Calculated properties

L10 CoPt, +4.5% equibiaxial strain in (001) / PBEsol+SOC / net magnetic moment μ: 1.14 μ_B/atom; vs experimental value: unstrained CoPt (P4/mmm): net moment 1.2 μB/atom
MnFe5Pt2 (space group No. 139) / WC / net magnetic moment μ: 2.02 μ_B/atom
HfVS3Te (space group No. 156), -3% equibiaxial strain in (0001) / TM / net magnetic moment μ: 0.20 μ_B/atom
TiMoFe2As4 (space group No. 6) / HISS / net magnetic moment μ: 0.75 μ_B/atom
Ba2UMnS6 (space group No. 225), +1% uniaxial strain parallel to [110] / HISS / net magnetic moment μ: 0.50 μ_B/atom
TiW3Co8 (space group P-4m2) / HSE / net magnetic moment μ: 1.58 μ_B/atom
VPt7 (space group No. 225) / LAK (remark: doubtful) / net magnetic moment μ: 0.14 μ_B/atom
NaCrTe2 (space group No. 166) / GGA-PBEsol / net magnetic moment μ: 0.75 μ_B/atom; vs experimental value: NaCrTe2 (P-3m1): saturation moment per atom 0.65 μB (single crystal, in a saturating field, 2 K, SQUID magnetometry)
Ti4CoCu8Al3 (space group No. 123), at 8 GPa / r2SCAN+rVV10 / net magnetic moment μ: 0.31 μ_B/atom
RuCo2NiAl4 (space group No. 123) / HSE / net magnetic moment μ: 0.21 μ_B/atom
gamma-Ni / PBEsol+SOC / net magnetic moment μ: 0.60 μ_B/atom; vs experimental value: saturation moment per atom 0.6 μB (fcc)
ScTiAg4 (space group No. 123) / GGA-PBEsol / net magnetic moment μ: 0.09 μ_B/atom
Mn3GeSn2 (space group No. 191), AFM stacking of FM (0001) layers / DFT-LDA / net magnetic moment μ: 0.00 μ_B/atom
Co2NiSn (space group No. 123) / PBEsol+SOC / net magnetic moment μ: 0.59 μ_B/atom
Ti2CrIr2CuGa2 (space group P-4m2), +1.5% uniaxial strain along [100] / GGA-PBEsol / net magnetic moment μ: 0.15 μ_B/atom
Ba2RuPbS6 (space group P4/mmm) / GGA-PBEsol / net magnetic moment μ: 0.30 μ_B/atom